theta-TaN (P-6m2): calculated and measured properties

### Lattice constant c
| source | value | notes |
|---|---|---|
| expt. | 2.89 Å | single crystal, single-crystal XRD |
| PBEsol | 2.871 Å | calculated |
| r2SCAN | 2.885 Å | calculated |
| PBE | 2.898 Å | calculated |

### Volume
| source | value | notes |
|---|---|---|
| expt. | 10.78 Å³/atom | diffraction |
| SevenNet-l3i5 (machine-learned potential) | 10.96 Å³/atom | calculated |
| optB88-vdW | 10.96 Å³/atom | calculated |
| PBE | 10.93 Å³/atom | calculated |
| rSCAN | 10.78 Å³/atom | calculated |
| MS-B86bl | 10.78 Å³/atom | calculated |
| SCAN | 10.68 Å³/atom | calculated |
| PBEsol | 10.63 Å³/atom | calculated |
| PET-OMAD-S (machine-learned potential) | 10.63 Å³/atom | calculated |
| r2SCAN | 10.77 Å³/atom | calculated |
| CHGNet 0.3.0 (machine-learned potential) | 10.91 Å³/atom | calculated |
| BLYP | 11.27 Å³/atom | calculated |
| LDA | 10.4 Å³/atom | calculated |
| HSE06 | 10.67 Å³/atom | calculated |
| SevenNet-0 (machine-learned potential) | 10.95 Å³/atom | calculated |

### Lattice thermal conductivity at 300 K
| source | value | notes |
|---|---|---|
| expt. | 928 W/(m K) | thermal conductivity, along c, the total, of which electrons carry little, at room temperature, by time-domain thermoreflectance, on a single crystal |
| expt. | 1105 W/(m K) | thermal conductivity, along a, the total, of which electrons carry little, at room temperature, by time-domain thermoreflectance, on a single crystal |
| r2SCAN | 990 W/(m K) | calculated |